Calculated properties

ZnO, Ca_Zn, 1 in 18 | PBEsol | median ħω of optical transitions 6.701 eV
wolframite-type InVO₄ (#13), Hg_In, 1 in 4 | SOGGA11 (remark: doubtful: the moment doesn't fit the electron count, so bands are partly filled on this k-mesh) | total magnetization of the cell 0.722 Bohr magnetons | largest local magnetic moment (spin contribution) 0.083 Bohr magnetons
Mg2Ir5GaB2 (P4/mbm), Al substituting for Ga, 1 in 4 | r²SCAN+rVV10 (remark: doubtful) | DOS within ~0.4 eV of EF 0.267 states/eV per atom
Ti₅NbCo₄ (#123) | r²SCAN | formation energy from the elements -0.33 eV/atom
ZrNi2Al5 (I4/mmm), Ti substituting for Zr, 1 in 5 | PBEsol | ΔE_sub 0.53 eV
Al₅P₂As₃ (100) surface (#5), 13.3 Å film | BEEF-vdW | E_vac − E_VBM 5.21 eV
Ga₄Al₄PAs₇ (#146), Va_Ga⁰ (site 1 of 2), 32-atom cell, from the pure elements | BLYP (remark: doubtful: it includes the strain energy of another functional's geometry) | E_f 2.12 eV
Y₂Ta₂C₃ (#12) | r²SCAN | shortest interatomic distance d_min 2.138 Å
Sn5Se4 (P21/c) | PBEsol | B0 38 GPa
Ac₂S₂Te (#164) | HSE06 | theoretical band gap 3.09 eV
La₄CuO₇ (#12) | MACE-MPA-0 (machine-learned potential) | modulus of rigidity (Hill average) 48.31 GPa | Young's modulus E in the Hill approximation 127.3 GPa | Poisson's ratio (Hill) 0.317
Hf2PdGe2 (P4/mbm), (100) surface, 9.8 Å film | LDA | DOS within ~0.2 eV of EF 0.629 states/eV per atom
Zr₂Nb₂C₃ (#12) | PET-OMAD-S (machine-learned potential) | formation energy from the elements -0.82 eV/atom
Sc₂Ni₅Cu₅ (#47), Va_Sc⁰ (next to 10 Cu and 8 Ni), 24-atom cell | r²SCAN | DOS within ~0.4 eV of EF 0.736 states/eV per atom
Ca₄AsP₇ (#8) | r²SCAN+rVV10 (remark: doubtful: it includes the strain energy of another functional's geometry) | formation energy from the elements -0.85 eV/atom
ilmenite-type ZnSnO₃ (#148), Mg_Sn, 1 in 8 | DD-RSH-CAM | theoretical width of the largest electronic gap close to EF 2.554 eV | theoretical E_gap (HOMO-LUMO) 1.733 eV | total magnetization of the cell 2 Bohr magnetons | largest local magnetic moment (spin contribution) 0.554 Bohr magnetons; vs experiment: undoped ZnSnO3 (R-3): optical gap 3.7 eV (at an unstated temperature, by optical absorption)
Mn2O3 (Ia-3), neutral Mn vacancy (site 1 of 2), 40-atom cell | r²SCAN | average outward breathing displacement of the defect's nearest neighbours 0.322 Å | maximum atomic displacement in the host lattice 0.377 Å
Zr2WGe2 (P4/mbm) | PET-OMAD-S (machine-learned potential) | formation energy from the elements -0.66 eV/atom
BaSrCoVO6 (F-43m) | SG4 | θD from the mean sound velocity 599.4 K
Ti₂C (#141), Fe_Ti, 1 in 16 | optB88-vdW | DOS within ~0.4 eV of EF 0.694 states/eV per atom | spin polarization near EF 3.14 % | total magnetization of the cell 2.253 Bohr magnetons | largest local magnetic moment (spin contribution) 1.276 Bohr magnetons
Pd₅NiGeSi₂ (010) surface (#38), 5.6 Å film | MACE-MPA-0 (machine-learned potential) | specific surface energy 1.36 J/m2
Ru₂NiCu (#123) | SevenNet-l3i5 (machine-learned potential) | formation energy from the elements 0.24 eV/atom
Fe₂MnGeN (#140) | SevenNet-0 (machine-learned potential) | elastic modulus C44 26.35 GPa | Poisson's ratio (Hill) 0.368 | longitudinal acoustic velocity (polycrystalline average) 4.873 km/s | aggregate shear-wave velocity VS 2.230 km/s | θD from the mean sound velocity 336.9 K
Fe₂Co (10-10) surface (#164), 3.4 Å film | HSE06 | theoretical band gap 0.00 eV
AlB2-type TaB2 (P6/mmm) | vdW-DF3-opt1 | DOS within ~0.4 eV of EF 0.315 states/eV per atom
Fe2Pt5Ni3 (P4/mmm), Ir substituting for Pt (site 2 of 3), 20% Ir | r²SCAN+SOC | DOS within ~0.4 eV of EF 0.953 states/eV per atom | total magnetization of the cell 11.15 Bohr magnetons | largest local magnetic moment (spin contribution) 3.253 Bohr magnetons | max. abs. orbital moment on a single atom 0.126 Bohr magnetons
Mn₂ClI₅ (#38) | vdW-DF2 | DOS within ~0.4 eV of EF 0.651 states/eV per atom | spin polarization near EF 71.12 % | largest local magnetic moment (spin contribution) 3.707 Bohr magnetons
Mn₂Ga₂Se₅, Si_Ga in a sheet, 25% Si | r²SCAN (remark: not the ground state) | DOS within ~0.4 eV of EF 0.144 states/eV per atom | spin polarization near EF -22.53 % | total magnetization of the cell 19.77 Bohr magnetons | largest local magnetic moment (spin contribution) 4.543 Bohr magnetons
Ni₆Cu₇Al (#38) | PBEsol | lattice parameter a 4.099 Å | unit cell dimension b 2.533 Å | unit-cell edge length c 29.70 Å
Rh₅Co₇ (#156) | HISS (remark: doubtful: the run may have ended in a false, metastable or unconverged electronic or spin state) | DOS within ~0.4 eV of EF 0.429 states/eV per atom | spin polarization near EF -30.07 %
Mo3S4 (R-3), C substituting for S (4-fold site), 1 in 16 | r²SCAN | ΔE_sub 3.05 eV
Fe2Co3Ni3B4 (Amm2) | PBEsol | DOS within ~0.4 eV of EF 0.921 states/eV per atom | spin polarization near EF -39.75 % | largest local magnetic moment (spin contribution) 1.935 Bohr magnetons | mixing energy relative to Co₅Ni₃B₄ and Fe₅Ni₃B₄ in the Amm2 structure 9.568 meV atom⁻¹